| Crystal | Space group | System | Functional | Remark | top zone-centre optical mode [cm⁻¹] | experiment |
|---|---|---|---|---|---|---|
| tetragonal PbTiO3 | - | at a pressure of 10 GPa | DFT-PBEsol | without LO-TO splitting | 594 | PbTiO3 (tetragonal perovskite, P4mm) at ambient pressure: highest zone-centre phonon 626.8 cm⁻¹ (ceramic, 300 K, unpolarised Raman) |
| B2 RuAl | Pm-3m | - | DFT (r2SCAN) | without LO-TO splitting | 323 | - |
| Hf2CP | P-3m1 | - | DFT-PBE | without LO-TO splitting | 533 | - |
| Ru5Ir | R32 | - | DFT (r2SCAN) | without LO-TO splitting | 255 | - |
| AgCuSn3 | P3m1 | - | DFT-PBEsol | without LO-TO splitting | 152 | - |
| HfPtSi | Pnma | - | PET-OMAD-S (machine-learned potential) | without LO-TO splitting | 381 | - |
| fergusonite YNbO4 | C2/c | - | DFT-PBEsol | without LO-TO splitting | 801 | highest zone-centre phonon 815 cm⁻¹ (M fergusonite (monoclinic), powder, Raman-active modes only, Raman spectroscopy) |
| delafossite AgInO2 | R-3m | ε_biax = +3.6% in the (0001) plane | DFT-PBEsol | without LO-TO splitting | 584 | unstrained AgInO2 (3-layer polytype, R-3m): highest zone-centre phonon 614 cm⁻¹ (powder, Raman) |
| β-Li3Sb | - | - | DFT-PBEsol | without LO-TO splitting | 344 | - |
| MoNbSi | P3m1 | - | MACE-MPA-0 (machine-learned potential) | without LO-TO splitting | 344 | - |
| W2Mo | I4/mmm | - | DFT-PBEsol | without LO-TO splitting | 247 | - |
| CdS | P63/mmc | - | DFT-PBEsol | without LO-TO splitting | 265 | CdS (F-43m): highest zone-centre phonon 246 cm⁻¹ (film, 4.1 nm, 100 K, in situ resonant Raman) |
| TaRuRhCu | P4mm | - | PET-OMat-S (machine-learned potential) | without LO-TO splitting | 212 | - |
| Al2PSb | P-4m2 | -1.2% uniaxial strain along [110] | DFT-PBEsol | without LO-TO splitting | 386 | - |
| hcp Re | - | - | DFT (r2SCAN) | without LO-TO splitting | 117 | - |
| InGaAlSb3 | Imm2 | - | DFT-PBEsol | without LO-TO splitting | 316 | - |